{"formula": "half-Heusler BiPdLa", "xc": "r²SCANh", "volume per atom [Å3/atom]": 28}
{"formula": "Bi2OSe2", "sg": "P4/nmm", "xc": "r²SCAN+rVV10", "volume per atom [Å3/atom]": 24}
{"formula": "monoclinic NbFeTe₃", "sg": "P2₁/m", "xc": "r²SCAN+rVV10", "volume per atom [Å3/atom]": 27}
{"formula": "tetragonal Mn₂BiSrO₆", "sg": "I4mm", "xc": "DFT (r2SCAN)", "volume per atom [Å3/atom]": 12}
{"formula": "wolframite-type MoMgO₄", "xc": "DFT (r2SCAN)", "volume per atom [Å3/atom]": 11, "observed": "MoMgO4 (C2/m): volume 13.23 Å³/atom (293 K, diffraction)"}
{"formula": "tetragonal SrLi₂SiTe₄", "sg": "I4̄2m", "xc": "DFT (r2SCAN)", "volume per atom [Å3/atom]": 30}
{"formula": "triclinic Mn₁₆CaO₃₂", "sg": "P1", "xc": "r²SCAN+U", "volume per atom [Å3/atom]": 11}
{"formula": "orthorhombic BiLi₂Cs", "sg": "Pmmn", "xc": "r²SCAN+rVV10", "volume per atom [Å3/atom]": 33}